Computed values

According to rVV10, L11 NiCu in R-3m has an average Fermi velocity of 3.523 10⁵ m/s and a maximum local spin moment of 0.000 μB.

At the MACE-MPA-0 (machine-learned potential) level, orthorhombic HfGeO4 (hafnium germanate) in Pmn21 shows a ΔHf of -2.69 eV per atom.

At the GGA-PBE level, β-moly disilicide in P6222 (remark: doubtful: the gap is so narrow that the bands may be crossed or inverted) shows a theoretical minimum direct band gap of 0.503 eV.

At the GGA-PBE level, monoclinic NbHf5C6 in C2/m ((001) in-plane biaxial strain of -2%) shows a volume per atom of 11.9 Å^3/atom.

At the LDA level, tetragonal MoP (molybdenum monophosphide) in I41md shows a volume per atom of 14.0 Å^3/atom. In experiments on MoP (P-6m2), the volume is 14.35 Å³/atom (diffraction).

At the GGA-PBEsol level, cadmoselite (cadmium(II) selenide) (remark: without LO-TO splitting) shows a maximum zone-center phonon frequency (no LO-TO splitting) of 184 cm^-1.

According to revPBE, rhombohedral AgLaO3 in R-3c (relaxed from R3c) has a volume per atom of 14.4 Å^3/atom.

At the PET-MAD-S 1.6+D3(BJ) (machine-learned potential) level, trigonal GeSSe in P3m1 shows a GH of 19.53 GPa, an aggregate Young's modulus Y (VRH) of 50.26 GPa, an elastic modulus C11 of 129.0 GPa, an elastic modulus C12 of 55.04 GPa, an elastic modulus C13 of 12.64 GPa and an elastic modulus C33 of 32.42 GPa.

According to GGA-PBE, Ti4In2CN in P-3m1 (remark: doubtful: it includes the strain energy of another functional's geometry) has a ΔHf of -0.91 eV per atom.

At the GGA-PBEsol level, orthorhombic Sn3GeO8 in Immm ((100) in-plane biaxial strain of +0.5%) shows a volume per atom of 11.6 Å^3/atom.

According to LDA, monoclinic Sr2ZnWO6 (strontium zinc tungstate) in P21/c ((001) in-plane biaxial strain of -1%) has a lattice parameter a of 5.505 Å, a b-axis length of 5.493 Å, a unit cell dimension c of 9.647 Å, a theoretical density of 7.214 g cm⁻³, an average nearest-neighbor distance of 2.039 Å and a d_min(O–first shell) of 1.911 Å. Measurements on Sr2ZnWO6 (P21/c) find a = 5.632 Å (powder XRD, on the paper's own axes).

At the LDA level, cubic Ag3V in Pm-3m (uniaxial ε_[111] = +1%, ε⊥ = 0) shows a density of electronic states g(E) within roughly 0.2 eV on either side of the Fermi level of 0.778 states/eV per atom, an average Fermi velocity of 3.231 10⁵ m/s, a spin polarisation of the electronic states near the Fermi level of 33.68 % and a maximum local spin moment of 2.631 μB.

At the GW (G0W0@PBE) level, beta-germanium(II) telluride shows a theoretical minimum direct band gap of 0.314 eV.

At the GGA-PBEsol level, orthorhombic Sn2SiGeO8 in Pmmm (+1% (001) biaxial strain, out-of-plane dimension fixed) shows an average nearest-neighbor distance of 1.920 Å, a d_min(Sn–first shell) of 1.981 Å and a largest Sn–ligand distance in the first coordination shell of 2.074 Å.

According to MACE-MPA-0 (machine-learned potential), rhombohedral MoTiN2 in R-3m has a compression modulus of 278 GPa.

According to HSEsol, Mg2Si in Fm-3m has a theoretical band gap of 0.54 eV. When Mg2Si (Fm-3m) is measured, the band gap is 0.77 eV (antifluorite, 0 K).

According to HSE03, tetragonal Ti3Sr4O10 in I4/mmm has a theoretical band gap of 3.04 eV. When Ti3Sr4O10 (I4/mmm) is measured, the band gap is 3.39 eV (film, 49.3 nm, in the basal plane, ellipsometry and reflectivity).

According to CHGNet 0.3.0 (machine-learned potential), rhombohedral WSn3Pb3O12 in R3 has a lowest optical phonon frequency at Γ (imaginary shown as negative) of 38.87 cm^-1.

According to rSCAN, a 2D sheet of TiHf3Se4Te4 (in the unit cell of Hf3ZrSe4Te4) (remark: doubtful) has a density of electronic states g(E) within roughly 0.2 eV on either side of the Fermi level of 0.161 states/eV per atom.

According to PET-OMat-S (machine-learned potential), PtCu4 in R-3m has a volume per atom of 12.8 Å^3/atom.

At the GGA-PBE level, hexagonal CuBa2Te3 in P-6 (pressure: 2 GPa) shows a volume per atom of 44.3 Å^3/atom.

At the HSE06@PBE level, hexagonal SiO2 (silicon(IV) oxide) in P6222 ((0001) in-plane biaxial strain of +1%) shows a theoretical band gap of 7.35 eV. As measured, unstrained SiO2 (quartz, P3121) has a band gap of 9.0 eV (approximate).

According to GGA-PBE, tetragonal Al3RhIr2 in P4/mmm has a theoretical band gap of 0.00 eV.

At the GGA-PBE level, Hf3Si3N8 in R-3m shows a theoretical band gap of 1.43 eV.